Simulation summary

| Compound | Symmetry | Case | Theory | Result | expt. |
|---|---|---|---|---|---|
| Ti2Tb2O7 | Fd-3m | - | r²SCAN | density ρ 6.74 g/cm³; signed distance to the hull of all other phases (positive above) 16 meV atom⁻¹ | density = 6700 kg/m³ |
| InBe16Ge15As32 | P-4 | - | r²SCANh | density ρ 4.92 g/cm³; signed distance to the hull of all other phases (positive above) 11 meV atom⁻¹ | - |
| Zn3Sr2Ge | Fmmm | - | r²SCAN+rVV10 | net magnetization 0.00 μB/atom | - |
| Sc6MnSb2 | P-62m | (10-10) surface | r²SCAN | γ_surf 1.08 J/m^2 | - |
| GeCN3H6I3 | P21/c | - | r²SCAN+rVV10 | cell volume per atom 18.1 Å3/atom | volume = 18.71 Å³/atom (293 K, diffraction) |
| Al2Mn | P4/mmm | - | r²SCAN | net magnetization 0.00 μB/atom | - |
| Rh2Sc5 | C2/c | - | r²SCAN | net magnetization 0.00 μB/atom | - |
| Ti16Zn14TlLiO48 | R3 | - | HSEsol | computed E_gap with SO coupling 4.36 eV; density ρ 5.51 g/cm³; signed distance to the hull of all other phases (positive above) 46 meV atom⁻¹ | - |